Simulation summary

Q: What does r2SCAN meta-GGA give for orthorhombic Cs3CuCoO4 (Immm, orthorhombic)?
A: The net moment is 0.00 μB per atom.

Task: estimate the r2SCAN meta-GGA result for VSi2 (Fddd).
Answer: shear modulus 145 GPa and Young's modulus 345 GPa
As measured, VSi2 (P6222) has a shear modulus of 142 GPa and a Young's modulus of 342.6 GPa (single crystal, Hill average of measured single-crystal elastic constants).

Task: estimate the HSE06 hybrid DFT result for orthorhombic CoAsS (Pmn21, orthorhombic).
Answer: calculated band gap 0.82 eV
When CoAsS (cobaltite, Pca21) is measured, the band gap is 0.75 eV (298 K).

Task: estimate the r2SCANh result for orthorhombic Ni3O4 (Cmmm, orthorhombic).
Answer: energy of formation -1.28 eV per atom

Task: estimate the r2SCAN meta-GGA result for orthorhombic Tl3VO4 (Imm2, orthorhombic).
Answer: density 7.68 g/cm³ and cohesive energy 4.46 eV/atom

Task: estimate the DFT (PBE) result for Co2Zn2GaAl3 (C2/m).
Answer: net moment 0.00 μB per atom

Task: estimate the r2SCAN+rVV10 result for trigonal RaCd2As2 (P-3m1, trigonal).
Answer: density 7.04 g/cm³ and cohesive energy 2.83 eV/atom

Task: estimate the DFT (PBE) result for orthorhombic CsVOS2 (Pbcm, orthorhombic).
Answer: calculated band gap 1.00 eV

Task: estimate the PBEsol+U+V (U and V by linear response) result for monoclinic Fe2P2O7 (C2/m, monoclinic) (element: Fe).
Answer: largest moment of an atom by PBEsol+U+V 3.46 μB

Task: estimate the r2SCAN+rVV10 result for tetragonal Cs2RhF5 (P4/mmm, tetragonal).
Answer: energy of formation -2.52 eV per atom

Q: What does r2SCAN+U give for monoclinic Li5Fe3Ga2O10 (Pm, monoclinic)?
A: The energy of formation is -2.06 eV per atom.

Q: What does r2SCAN meta-GGA give for SrLaCoO4 (I4mm)?
A: The density is 6.40 g/cm³ and the cohesive energy is 5.79 eV/atom.

Task: estimate the HSEsol result for tetragonal LiAg3Sn2Te4 (P4mm, tetragonal).
Answer: calculated least direct gap 0.50 eV, density 7.06 g/cm³ and energy above competing phases 19 meV/atom

Q: What does r2SCAN+U give for orthorhombic BaFe2O4 (Ama2, orthorhombic)?
A: The density is 4.58 g/cm³ and the energy above competing phases is -43 meV/atom.
Measurements on BaFe2O4 (hexagonal, P63/mmc) find a density of 4.78 g/cm³ (298 K, X-ray).

Q: What does DFT (PBE) give for trigonal Ca3Ti3Ni4Si4 (P-3m1, trigonal)?
A: The density is 3.64 g/cm³, the energy above competing phases is 127 meV/atom, the cohesive energy is 4.75 eV/atom and the states at Fermi level is 0.52 per eV per atom.

Q: What does r2SCAN meta-GGA give for PaTl3 (Pm-3m)?
A: The largest atomic moment is 1.46 μB, the magnetisation is 0.00 T, the size of the spin polarisation at Fermi level is 0.0 % and the lead of parallel spins over the best other order is -63 meV per magnetic atom.